| compound | symmetry | case | lab value | functional | remark | result |
|---|---|---|---|---|---|---|
| ordered GeS0.5Se0.25Te0.25 | R3m, no. 160 | R3m configuration, 10% heteroatomic pairs | - | MS1 | doubtful: it includes the strain energy of another functional's geometry | total energy minus that of the R3m configuration in which 20% of pairs are unlike 2.433 meV atom⁻¹ |
| NiTiY | Pnma, no. 62 | in the unit cell of ScTiNi | - | r²SCAN | - | K_0 146 GPa |
| Al2LaLuO6 | P4/mmm, no. 123 | - | - | PBEsol | - | enthalpy of formation -3.33 eV per atom |
| KLaO6SnZr | I-4, no. 82 | - | - | PBEsol | doubtful | orientationally averaged effective hole mass (harmonic average) 1.607 m₀ |
| Mn3Si | P63/mmc, no. 194 | 120° spin configuration | - | HSE06 | doubtful: it includes the strain energy of another functional's geometry | energy difference ΔE with respect to the FM-initialised solution -292.9 meV per Mn atom |
| NaBrF2 | R-3m | - | - | r²SCAN | - | m_e* 0.83 m₀ |
| HfNbAg | I4mm | - | - | PBEsol | - | enthalpy of formation 0.05 eV per atom |
| ordered Hf0.75Zr0.25PdGe | Pm, no. 6 | biaxially strained by +1% in the (001) plane | - | PBE0 | - | volume per atom 17.1 Å³ per atom |
| Cu3K2RbSb2 | R-3m, no. 166 | - | - | PBEsol | - | enthalpy of formation -0.18 eV per atom |
| M-Nb2O5 | I4/mmm, no. 139 | +1% axial strain in the [110] direction | - | r2SCAN+SOC | - | E(ε) − E(0) 1.220 meV atom⁻¹; stress along the uniaxial loading direction (positive for tension) 2.674 GPa |
| Fe3NiPd2 | Imma, no. 74 | biaxially strained by -0.8% in the (001) plane | - | r²SCAN | - | calculated bandgap energy 0.00 eV |
| C6H5ClN2 | P-1 | at 2 GPa | C6H5ClN2 (P-1) at ambient pressure: volume 12.61 Å³/atom (123 K, diffraction) | rVV10 | - | volume per atom 10.2 Å³ per atom |